Simulation summary

compound & symmetry & measured & theory & remark & volume [Å³ per atom] \\
\hline
PbMo3Nb3Si & R3, rhombohedral & - & MACE-MPA-0 (machine-learned potential) & - & 17.0 \\
Au3Rb2CsSbAs & Cm, monoclinic & - & AM05 & - & 32.7 \\
ordered ZnSe0.5Te0.25S0.25 & Pm, monoclinic & - & GGA-PBEsol & - & 22.9 \\
ordered Al0.2In0.8As0.4Sb0.6 & Cm, monoclinic & - & PET-MAD-S 1.6+D3(BJ) (machine-learned potential) & - & 30.6 \\
LiBiF4 & I41/a & volume 13.25 Å³/atom (diffraction) & MACE-MPA-0 (machine-learned potential) & - & 13.6 \\
SbH4Br & P4/nmm & - & PET-OMAD-S+D3(BJ) (machine-learned potential) & - & 13.5 \\
Zn3Cd3S4Se2 & C2, monoclinic & - & HSE & - & 23.7 \\
Co2Si & P63/mmc & Co2Si (Pnma): volume 10.89 Å³/atom (diffraction) & GGA-PBEsol & - & 10.3 \\
FeLiCs2Cl6 & Fm-3m, cubic & - & HSE & not the ground state & 26.6 \\
Ni2LaSbN & Cmcm, orthorhombic & - & r²SCAN+rVV10 & - & 16.1 \\
CaSr3Ba2 & Amm2, orthorhombic & - & HSE & - & 58.5 \\
Zr6N5O & C2/m, monoclinic & - & GGA-PBEsol & - & 11.8 \\
Cu2Ag5 & C2/m, monoclinic & - & GGA-PBEsol & - & 15.2 \\
Ga3N2P & P3m1 & - & r²SCAN+D3(BJ)-ATM & - & 13.9 \\
PdAg2PtMg2 & Pm, monoclinic & - & GGA-PBEsol & - & 16.1 \\
Mg3S2Se & Cm & - & r²SCAN & - & 23.7 \\